Cu(NO3)2·6H2O (P-1): theory against experiment

Volume
- calculated, r²SCAN+U+rVV10: 8.21 Å³/atom
- calculated, r²SCAN+rVV10: 8.21 Å³/atom
- measured: 8.55 Å³/atom (93 K, diffraction)

Formation energy
- calculated, r²SCAN+U+rVV10: -0.897 eV/atom
- calculated, r²SCAN+rVV10: -0.868 eV/atom
- measured: -2110 kJ/mol for Cu(NO3)2(H2O)6, or -0.81 eV/atom (formation enthalpy, 298.15 K)

Density
- calculated, r²SCAN+rVV10: 2.22 g/cm³
- calculated, r²SCAN+U+rVV10: 2.22 g/cm³
- measured: 2.074 g/cm³